Calculated properties

r²SCAN predicts that a (1 2 -1)-oriented surface of Ag5CuV2O8 in P1 has a surface energy of 0.4 J/m².

r²SCAN gives Li3YAu12 in Im-3m (remark: with spin-orbit coupling) an energy above competing phases of 53 meV/atom.

r²SCAN gives a (1 1 0)-oriented surface of copper molybdate-III a surface energy of 0.6 J/m².

r²SCAN gives Sr2MgO2F2 in I4/mmm a magnetic moment of 0.0 μB per atom.

r²SCAN predicts that Cd3Zn7Al4Se15 in Cm has a magnetic moment of 0.0 μB per atom.

r2SCAN+rVV10 predicts that arsenic telluride (As2Te3) in P-3c1 has an exfoliation energy of 17.7 meV/Å².

r²SCAN gives AgZnInO3 in R3m a volume of 14 Å³ per atom.

r²SCAN predicts that Ni2CuH3 in I4/mmm has a shear modulus of 55 GPa and a Young's modulus of 152 GPa.

HSE gives Cd31CmPTe23S8 in Cm a calculated least direct gap of 1.51 eV.

r²SCAN gives KIr2O4 in R-3m a formation energy of -1.0 eV per atom.

band alignment (HSE06, as a correction to r2SCAN+U+rVV10) predicts that a (0001)-oriented surface of Li2Ni4O5 in P-3m1 (against: water) has a margin for making hydrogen at pH 7 by HSE06 of 5.41 eV, a margin for making oxygen at pH 7 by HSE06 of -1.82 eV and a limiting margin for splitting neutral water by HSE06 of -1.82 eV.

r²SCAN predicts that a (1 1 1)-oriented surface of Ba2IrO6 in Fm-3m has a work function of 4.9 eV.

r2SCAN+rVV10 predicts that CuHgBe2GaTe5 in C2221 has a density of 6.22 g/cm³, an energy above competing phases of 27 meV/atom and a cohesive energy of 3.12 eV/atom.

HSE gives GdTiO3 in Pnma a calculated least direct gap of 2.06 eV, a density of 7.13 g/cm³ and an energy above competing phases of -22 meV/atom.

r²SCAN predicts that kilchoanite (tricalcium disilicate) has a bulk modulus of 92 GPa.

r2SCAN+rVV10 predicts that TaNb3Pt4In3Ga in I222 has a shear modulus of 72 GPa and a Young's modulus of 189 GPa.

DD-RSH-CAM with spin-orbit coupling predicts that rhombohedral yttrium oxyfluoride in R-3m has a calculated band gap of 8.5 eV. Experimentally, it has a band gap of 7.2 eV (powder).

r²SCAN gives the (101) surface of TbScFe2Si4 in P21/m (no spin) a surface energy of 1.7 J/m².

r²SCAN predicts that Fe2Ni3 in C2/m has a formation energy of -0.1 eV per atom.

PET-MAD, by classical dynamics gives Zr3O3N2 in P-1 (temperature: 1200) a mean linear thermal expansion from 300 K to 1200 K in dynamics under a universal potential of 5.7 10⁻⁶/K.

rev-vdW-DF2 predicts that YAsS3 in Cmc21 has a magnetic moment of 0.0 μB per atom.

r²SCAN gives ordered Sn0.5Ge0.5O2 in P21/c a shear modulus of 118 GPa and a Young's modulus of 301 GPa.

r²SCAN predicts that Na2La2Mn2AlO10 in I4/mmm has a formation energy of -2.6 eV per atom.

r2SCAN+rVV10 gives Li2Ni12As7 in P-6 a bulk modulus of 146 GPa.

HSE predicts that ZnAl4Se3 in Pmn21 has a calculated least direct gap of 1.13 eV and a calculated band gap with spin-orbit coupling of 0.94 eV.

r²SCAN predicts that the (211) surface of CsK7 in Fm-3m has a surface energy of 0.1 J/m².

r²SCAN predicts that a (10-17)-oriented surface of MgTaN2 in R-3m has a work function of 3.2 eV.

r²SCAN predicts that LiBiMg7Sn3O16 in P2 has a density of 5.09 g/cm³, an energy above competing phases of 9 meV/atom and a cohesive energy of 4.86 eV/atom.

r²SCAN predicts that KReO4 in I41/a has a shear modulus of 14 GPa and a Young's modulus of 35 GPa.

HSE predicts that BaSi(BO3)2 in R-3c has a calculated band gap of 6.7 eV.

r²SCAN predicts that Li2BiSbO6 in Pnn2 has a density of 6.35 g/cm³, an energy above competing phases of 14 meV/atom and a cohesive energy of 4.09 eV/atom.

r²SCAN predicts that InHf2NS2 in R-3m has a shear modulus of 32 GPa and a Young's modulus of 83 GPa.